Computed values

Within HSE06+D3(BJ), 3R-molybdenum(IV) selenide (R3m, no. 160) is found to have a computed bandgap of 1.4 eV. Experimentally, MoSe2 (3-layer polytype, R3m) has an optical gap of 1.4 eV (nanostructure, 2 layers, 4 K, photoluminescence). Within HSE06, RhAuCd4 intermetallic (P4/mmm, no. 123) is found to have a computed bandgap of 0.0 eV.